Simulation summary

Formula, Space group, System, measured, Method, Remark, Result
TiTe7S16, R-3m, -, -, "lattice dynamics at Γ (perturbation theory in HSE06+D3, with r2SCAN's k-mesh correction)", -, min. optical phonon freq. (Γ point) -106 cm-1; highest Γ-point phonon frequency without LO–TO splitting 344 cm-1
orthorhombic Ca3SnSe4, No. 65, -, -, r2SCAN, -, density ρ 4.32 g/cc; energy relative to competing phases 38 meV per atom; cohesive energy per atom 4.27 eV per atom
GeMoO2, Cmce, -, -, vdW-DF-cx, -, density ρ 6.36 g/cc; energy relative to competing phases 396 meV per atom; density of states at the Fermi level 0.25 per eV per atom
hexagonal Tb(OH)3, P63/m, -, volume 8.86 Å³/atom (diffraction), r2SCAN, -, volume 8.7 Å^3/atom
tetragonal HfPt12Sn3, No. 123, -, -, r2SCAN, -, calculated bandgap 0.00 eV
hexagonal WOs3, No. 194, (20-21) face, -, r2SCAN+rVV10, -, electron work function 5.21 eV
Zr2TiN3, P-3m1, (10-12) surface, -, r2SCAN, "on (10−12), N next to Zr, H to N and Zr", dissociation barrier of adsorbed NH3 (r2SCAN) 0.77 eV; NH3 dissociation TS energy (r2SCAN) -0.051 eV
orthorhombic TiSnO4, No. 65, (100) face, -, r2SCAN, -, adsorption energy of the undissociated H2 molecule with the r²SCAN meta-GGA -0.26 eV
Sc2Ni3Ir, R-3m, -, -, r2SCAN, -, bulk modulus B 177 GPa
A15 Ta3Au, Pm-3n, (111) surface, -, r2SCAN+rVV10, -, E_surf 2.75 J/m^2
monoclinic TiV, No. 11, (100) face, -, the study of adsorption in HSE06 (starting from r2SCAN's structures), -, HSE06 ΔE_ads(H) -1.20 eV; OH adsorption energy (HSE06) -2.281 eV; ΔE_ads(H) − ΔE_ads(OH) (HSE06) 1.08 eV
YPt2Si2, P4/nmm, -, -, r2SCAN, -, shear modulus of elasticity 42 GPa; Young's modulus E 117 GPa